Computed values

r2SCAN+rVV10 gives In4SnTe4 [Pa-3] a modulus of rigidity (G) of 12 GPa and a Young's modulus E of 30 GPa.

r2SCAN+rVV10 gives CaPbS<sub>2</sub> [Fd-3m, no. 227] a ΔE<sub>f</sub> of -1.6 eV/atom.

r2SCAN gives VW<sub>6</sub>O<sub>12</sub> [R-3, no. 148] a volumetric mass density of 9.97 g/cm^3, a decomposition energy (negative if stable) of 56 meV/atom and a cohesive energy per atom of 6.59 eV/atom.

HSE06+TS (on r2SCAN+rVV10's structures) gives SnTe [Pnma, no. 62] (scheme: MBD-FI, parts: layers) an exfoliation energy from HSE06 with the Tkatchenko–Scheffler correction of 28.7 meV/Å².

r2SCAN gives Mo<sub>3</sub>Ge<sub>2</sub>Si<sub>4</sub> [I4/mmm, no. 139] a magnetic moment per atom of 0.0 μ_B/atom.

r2SCAN+rVV10 gives cubic antiperovskite Sr<sub>3</sub>GeO [Pm-3m, no. 221] a bulk elastic modulus of 53 GPa.

r2SCAN gives Hf5Al2C3 [R-3m] a volumetric mass density of 10.35 g/cm^3, a decomposition energy (negative if stable) of 10 meV/atom, a cohesive energy per atom of 7.03 eV/atom and an electronic DOS g(E<sub>F</sub>) of 0.24 per eV per atom.

r2SCAN predicts that MnNi<sub>2</sub>Ag<sub>3</sub> [Fd-3m, no. 227] has a volume per atom of 15 Å3/atom.

r2SCAN predicts that Ti7W6O30 [P3] (remark: the magnetic order is undecided) has a largest atom-resolved magnetic moment of 0.40 μ_B, a μ_0M_s of 0.04 T, an absolute DOS spin polarization at E<sub>F</sub> of 31 % and an energetic preference for ferromagnetism over the lowest-lying alternative ordering of 0.0 meV per magnetic atom.

r2SCAN predicts that a (001) slab of ZrTaC<sub>2</sub> [I4<sub>1</sub>/amd, no. 141] has an E<sub>vac</sub> − E<sub>F</sub> of 3.4 eV.

r2SCAN predicts that ordered Ge<sub>0.5</sub>Si<sub>0.5</sub>O<sub>2</sub> [Cmmm, no. 65] has a magnetic moment per atom of 0.0 μ_B/atom.

r2SCAN gives Fe4SnSb [P-62m] a largest atom-resolved magnetic moment of 2.74 μ_B, a μ_0M_s of 1.09 T, an absolute DOS spin polarization at E<sub>F</sub> of 18 % and an energetic preference for ferromagnetism over the lowest-lying alternative ordering of 23 meV per magnetic atom.

HSE06 gives LiMgGeO2(BO3) [Pbam] a computed smallest valence-to-conduction band separation at the same k-point of 5.77 eV.

r2SCAN+rVV10 gives a (10-17) slab of YInO<sub>2</sub> [R-3m, no. 166] (remark: perhaps lowered by a distortion) a surface energy γ of 0.3 J m⁻².

r2SCAN+rVV10 gives AgPaO<sub>3</sub> [R-3c, no. 167] a magnetic moment per atom of 0.0 μ_B/atom.

PBEsol predicts that Ti3Cr3O [Fd-3m] has a volume per atom of 12 Å3/atom.

r2SCAN predicts that BaScTi<sub>5</sub>O<sub>3</sub>N<sub>5</sub> [I4/mmm, no. 139] has a ΔE<sub>f</sub> of -2.5 eV/atom.

r2SCAN+DMFT at 600 K with a fixed double counting predicts that Co<sub>2</sub>IrPd<sub>6</sub>Pt [P4/mmm, no. 123] (double counting: fixed, kelvin: 600) has a relative DMFT spectral weight of the magnetic ions at the poorer gap edge (taken as 0 for no gap or a gap set by a wide band) of 0.00 %.

r2SCAN+rVV10 predicts that a neutral Hg vacancy in MgHgTe2 [R3m] (Hg-rich) has a ΔE<sub>f</sub> of 1.8 eV.

r2SCAN gives beta-CoGa a formation energy of the most stable exchange antisite pair of 2.24 eV.

r2SCAN+rVV10 gives HgSe<sub>6</sub>S<sub>2</sub> [C2, no. 5] a ΔE<sub>f</sub> of 0.1 eV/atom.

r2SCAN+D4 predicts that Mo<sub>7</sub>S<sub>13</sub> [Pmn2<sub>1</sub>, no. 31] has a ΔE<sub>f</sub> of -0.9 eV/atom.

G0W0@r2SCAN gives LiSbO2 [C2/c] a computed E<sub>g</sub>^QP (G₀W₀) of 3.58 eV.

r2SCAN predicts that BaNb<sub>2</sub>O<sub>6</sub> [P4, no. 75] has a magnetic moment per atom of 0.0 μ_B/atom.

r2SCAN+rVV10 predicts that Li<sub>5</sub>Ga<sub>2</sub>SbSe<sub>8</sub> [P-42m, no. 111] has a volume per atom of 23 Å3/atom.

HSE06 predicts that ScHfTaO<sub>6</sub> [Pbcn, no. 60] has an optical permittivity ε<sub>opt</sub> of 4.26, a lowest optical phonon frequency ω<sub>opt</sub>(Γ) of 50 cm-1 and a highest zone-centre phonon wavenumber with the longitudinal-optical (LO) correction of 833 cm-1.

HSE06 gives Ga8Al7PbAs15S [Cm] a magnetic moment per atom of 0.0 μ_B/atom.

HSE06 predicts that TaReO6 [P4/n] has a computed smallest valence-to-conduction band separation at the same k-point of 2.17 eV.

DD-r2SCANH with spin-orbit coupling predicts that Ti<sub>2</sub>Co<sub>2</sub>GeTe [P-4m2, no. 115] has a computed VBM–CBM gap of 1.4 eV.

r2SCAN+rVV10 gives the (10-11) surface of RbNbTe2 [P63/mmc] a surface energy γ of 0.5 J m⁻².

r2SCAN predicts that CdZnAlAsSe2 [P2] has a volume per atom of 25 Å3/atom.

When Ga2O3 (C2/m) is measured, the volume is 10.44 Å³/atom (273 K, diffraction). r2SCAN+rVV10 predicts that Ga<sub>2</sub>O<sub>3</sub> [R-3m, no. 166] (ISPIN = 1) has a volume per atom of 11 Å3/atom.